Computed values

Crystal; Space group; System; Functional; Remark; Result; experimental value
GaAl5N3P3; Cm; -; PBEsol; -; "minimum distance from P to its nearest neighbors 2.235 Å; maximum first-shell bond length around phosphorus 2.445 Å"; -
Pb2SeTe; P4/mmm; +0.75% uniaxial strain along [110]; PBE; -; lowest ω_opt(Γ) (< 0 if imaginary) -49.38 cm-1; -
Rb2PtCl4; P4/mmm; -; PBEsol; -; heat of formation -1.4 eV per atom; -
cubic strontium hafnate; -; -; LDA; -; atomic volume 13 Å^3/atom; -
Tl; P63/mmc; -1% biaxial strain in the (0001) plane; PBEsol; doubtful; strain energy 1.212 meV per atom; -
HfNb3O8; Pmmm; -; MACE-MPA-0 (machine-learned potential); without LO-TO splitting; highest Γ-point phonon frequency 627 cm-1; -
V3CrO8; Cmmm; +0.5% biaxial strain in the (001) plane; MACE-MPA-0 (machine-learned potential); -; "strain energy 0.313 meV per atom; ⟨σ∥⟩ (tension positive) 1.030 GPa"; -
magnesium oxide; -; biaxially strained by -2.4% in the (001) plane; PBE; -; "lowest ω_opt(Γ) (< 0 if imaginary) 306.7 cm-1; relative permittivity εr (electronic contribution, averaged over directions) 3.123; n∞ (orientational average) 1.767; refractive index difference ne − no 0.029"; "unstrained MgO (periclase, Fm-3m): refractive index 1.74 (visible light); unstrained MgO (rocksalt, Fm-3m): electronic permittivity 2.95 (single crystal, 295 K, infrared reflectance)"
zinc-blende ZnO; -; +2% biaxial strain in (111), no Poisson relaxation; RPBE; -; "strain energy 8.154 meV per atom; ⟨σ∥⟩ (tension positive) 5.068 GPa"; -
La2YLuO6; P3m1; -; PBEsol; -; calculated band gap 3.4 eV; -
In3Al3N5P; P3m1; -; PET-MAD-S 1.6 (machine-learned potential); -; "c44 44.47 GPa; Poisson's ratio νH in the Hill approximation 0.323; calculated Vickers hardness (empirical relation) 8.600 GPa; polycrystalline P-wave velocity 6.555 km/s; aggregate shear-wave velocity VS 3.349 km/s; θD from elastic constants 459.8 K"; -
MnNi2Ge; Fm-3m; same cell size and shape as MnNi2Sb; MACE-MPA-0 (machine-learned potential); -; bulk modulus 74 GPa; -
ordered Ge0.25Si0.75; P3m1; biaxially strained by -1% in the (10-10) plane; PET-OMat-S (machine-learned potential); -; lowest ω_opt(Γ) (< 0 if imaginary) 88.82 cm-1; -
NaLiS2; P63/mmc; +1.6% uniaxial strain along [1-100]; PBE; -; average electron effective mass 0.39 m_0; -
BiSbS2I2; Pmn21; -; LDA; without LO-TO splitting; highest Γ-point phonon frequency 302 cm-1; -
YInN2; C2/m; -; SevenNet-0 (machine-learned potential); without LO-TO splitting; highest Γ-point phonon frequency 547 cm-1; -